OPtSc3 [Pm-3m, no. 221] was studied in DFT-LDA, where its cell volume per atom equals 15.2 Å³ per atom.
Within OFR2, MgNiP [P4/nmm, no. 129] is found to have a cell volume per atom of 13.8 Å³ per atom.
CoSiTi [P4/nmm, no. 129] (at 15 GPa) was studied in HSE, where its cell volume per atom equals 12.1 Å³ per atom.
When Ba2SiO4 (Pnma) is measured, the volume is 15.84 Å³/atom (diffraction). barium orthosilicate [I4/mmm, no. 139] was studied in r2SCAN+D3(BJ), where its cell volume per atom equals 13.8 Å³ per atom.
Within r2SCAN+D3(BJ), Hg3S2Se [C2] is found to have a cell volume per atom of 24.9 Å³ per atom.
Within HSE, MgRh5 [Cmmm, no. 65] is found to have a cell volume per atom of 13.9 Å³ per atom.
Experimentally, unstrained PtSi (Pnma) has a volume of 14.79 Å³/atom (diffraction). orthorhombic platinum silicide (-1% uniaxial strain along [001]) was studied in mBEEF, where its cell volume per atom equals 14.5 Å³ per atom.
Al6CuRu [Fm-3m, no. 225] was studied in DFT-LDA, where its cell volume per atom equals 13.9 Å³ per atom.
Within MACE-MPA-0 (machine-learned potential), AlNbW [Fmm2, no. 42] is found to have a cell volume per atom of 16.4 Å³ per atom.
Within r²SCAN, Fe3Y2Zn [R-3m, no. 166] (remark: doubtful) is found to have a cell volume per atom of 17.3 Å³ per atom.
Within r²SCAN, Au2Br3IK6 [C2, no. 5] is found to have a cell volume per atom of 37.9 Å³ per atom.
Within r2SCAN+rVV10, BaGa2O6Pb [R-3, no. 148] is found to have a cell volume per atom of 15.4 Å³ per atom.
Cu2Pd3Pt3 [Immm, no. 71] was studied in GGA-PBEsol, where its cell volume per atom equals 13.9 Å³ per atom.
Within GGA-PBEsol, GaPbV4 [P4/mmm, no. 123] is found to have a cell volume per atom of 14.9 Å³ per atom.
BiO2Sc2 [I4/mmm, no. 139] was studied in r²SCAN, where its cell volume per atom equals 17.1 Å³ per atom.
CdMgSTe [P3m1, no. 156] (+1% uniaxial strain along [0001]) was studied in HSEsol, where its cell volume per atom equals 28.4 Å³ per atom.
Within HSE, Ge2LaMnPd [I-4m2, no. 119] (at 20 GPa) (remark: doubtful) is found to have a cell volume per atom of 17.0 Å³ per atom.
Within BEEF-vdW, Al3Co2Ni [C2/m, no. 12] (-1.5% biaxial strain in the (001) plane) is found to have a cell volume per atom of 12.1 Å³ per atom.
Within HSE, Pb6S5Se [P-3m1] is found to have a cell volume per atom of 27.0 Å³ per atom.
MoAl2 [Cmmm] was studied in r²SCAN, where its cell volume per atom equals 15.0 Å³ per atom.
Si7C [P-4m2] (+0.5% biaxial strain in the (001) plane) was studied in MS1, where its cell volume per atom equals 17.6 Å³ per atom.
Within HSE, NaO8ScW2 [I-4, no. 82] is found to have a cell volume per atom of 11.7 Å³ per atom.
Within HSE, CCu6Mg2 [Fm-3m, no. 225] is found to have a cell volume per atom of 12.7 Å³ per atom.
Within DFT-LDA, Si2Te3 [P-31m] is found to have a cell volume per atom of 26.5 Å³ per atom.